Within SCAN+rVV10, FeCl2F6 (space group R-3, no. 148) is found to have a DOS within ~0.2 eV of E_F of 0.595 states/eV per atom, a spin polarisation near the Fermi level of 99.99 % and a largest local magnetic moment (spin contribution) of 2.373 Bohr magnetons.

Within mBEEF, Sr5CaCd4 (space group P4/mmm) is found to have a DOS within ~0.2 eV of E_F of 0.798 states/eV per atom.

TiMo (space group C2/m) was studied in LDA, where its DOS within ~0.2 eV of E_F equals 1.299 states/eV per atom.

SnIn2FeO6 (space group R3, no. 146) was studied in PBEsol, where its DOS within ~0.2 eV of E_F equals 0.482 states/eV per atom, its spin polarisation near the Fermi level equals -94.48 % and its largest local magnetic moment (spin contribution) equals 3.548 Bohr magnetons.

AlNi3 (space group Cmmm, no. 65) was studied in HSE03, where its DOS within ~0.2 eV of E_F equals 0.481 states/eV per atom, its VRH shear modulus G equals 71.24 GPa, its Hill-averaged Young's modulus equals 190.0 GPa, its energy difference ΔE with respect to the Pm-3m phase equals 159.6 meV/atom, its Poisson's ratio (Voigt–Reuss–Hill average) equals 0.333 and its longitudinal acoustic velocity (polycrystalline average) equals 6.111 km/s. Experimentally, AlNi3 (L1_2, Pm-3m) has a shear modulus of 77.3 GPa and a Poisson's ratio of 0.3. Experimentally, AlNi3 (cubic L12, Pm-3m) has a Young's modulus of 203.1 GPa (ceramic, 300 K).

Within LDA, HfMnRhCo (space group F-43m) is found to have a DOS within ~0.2 eV of E_F of 0.572 states/eV per atom, an average electron speed at the Fermi level of 3.009 10⁵ m/s, a spin polarisation near the Fermi level of -5.50 % and a largest local magnetic moment (spin contribution) of 3.518 Bohr magnetons.

Within LAK, PbFeCaSrO6 (space group F-43m, no. 216) is found to have a DOS within ~0.2 eV of E_F of 0.105 states/eV per atom, a spin polarisation near the Fermi level of 99.94 % and a largest local magnetic moment (spin contribution) of 3.540 Bohr magnetons.

Within r²SCAN, AlSnMg6 (space group P4/mmm, no. 123) (using the Mg6GaAl cell parameters) is found to have a DOS within ~0.2 eV of E_F of 0.381 states/eV per atom, a VRH shear modulus G of 31.09 GPa, a Hill-averaged Young's modulus of 79.51 GPa, a single-crystal elastic constant C11 of 101.1 GPa, a single-crystal elastic constant C12 of 38.88 GPa and a single-crystal elastic constant C13 of 38.59 GPa.